Computed values

Cr2Si5O12 in P1 / r2SCAN+U / modulus of rigidity (G): 36 GPa / Young's modulus E: 89 GPa
Pt3Sb in Pm-3m / r²SCAN / net magnetization: 0.00 μB/atom
Sc2CoS4 in Fd-3m / r²SCAN / net magnetization: 0.00 μB/atom
Mg2Cr2S5 in Cmc21 / r2SCAN+rVV10 / ΔHf: -1.33 eV/atom
antifluorite Ca2Si / r²SCAN / computed volume deformation potential aV of the bandgap: 1.14 eV / dE_g/dP: -29.1 meV per GPa / computed dE_g^dir/d ln V: 1.38 eV
NiPd2O3 in Pnma / r²SCAN / mass per unit volume: 7.59 g/cm³ / ΔE vs. competing phases: 37 meV atom⁻¹ / cohesive energy per atom: 4.32 eV/atom
Ir5Ta2Si in Pmm2 / r²SCAN / mass per unit volume: 18.29 g/cm³ / ΔE vs. competing phases: 78 meV atom⁻¹ / cohesive energy per atom: 7.73 eV/atom / N(EF): 0.27 per eV per atom
Ti4Cu2O in Fd-3m / r²SCAN / atomic volume: 13.2 Å^3/atom [observed: volume = 13.35 Å³/atom (diffraction)]
SnScBiO5 in Pbam / r2SCAN+rVV10 / atomic volume: 13.3 Å^3/atom
Ba3Mn4Zn4As4Te5 in P-4m2 / r2SCAN+rVV10 / maximum magnetic moment on an individual atom: 3.95 μB / magnetization: 0.00 T / FM stabilisation energy against the most favourable competing order: -434 meV per magnetic atom
Ni7O8 in Fm-3m / HSE06 / ΔHf: -1.37 eV/atom
keutschite (Cu2AgAsS4) / HSE06 / computed direct gap Eg^dir: 1.46 eV / computed SOC-corrected band gap: 1.45 eV / mass per unit volume: 4.60 g/cm³ / ΔE vs. competing phases: 0 meV atom⁻¹
Sc3WN5 in P-1 / r²SCAN / atomic volume: 12.4 Å^3/atom
AlInAg2O4 in C2/m / r²SCAN / net magnetization: 0.00 μB/atom
CaSrSi2F12 in P2 / G₀W₀@r2SCAN, before the exciton / computed G₀W₀ quasiparticle gap (excitonic effects neglected): 12.71 eV
Fe8Ca4Na2KAs8P4 in P-1 / r²SCAN / ΔHf: -0.64 eV/atom
Ag2Zn3O4 in P-3m1 / r²SCAN / ΔHf: -1.00 eV/atom
FeBi2O5 in Pnnm / r2SCAN+U+rVV10 / ΔHf: -1.41 eV/atom
Cu2MgSnS4 in I-42m, (001) surface / r2SCAN+rVV10 / IP: 5.16 eV
ZrSc3N4 in P6_3/mmc / r²SCAN / mass per unit volume: 5.08 g/cm³ / cohesive energy per atom: 6.73 eV/atom / N(EF): 0.052 per eV per atom
PdNi4 in R-3m, (01-12) surface plane / r2SCAN+rVV10 / E_surf: 2.15 J/m2
VO in Pmmn / HSE06 / computed direct gap Eg^dir: 3.59 eV / mass per unit volume: 5.64 g/cm³ / ΔE vs. competing phases: -39 meV atom⁻¹ [observed: VO (rock salt, Fm-3m): density = 5.55 g/cm³ (298.15 K, highly defective lattice, about 15% below X-ray density, pyknometry)]
CaMn3O4 in Pmn21 / r²SCAN / magnetization allowing for noncollinear spins: 0.04 T / net magnetic moment per magnetic atom with unconstrained spin directions: 0.12 μB
GaBiSe2 in R-3m / r2SCAN+D4 / net magnetization: 0.00 μB/atom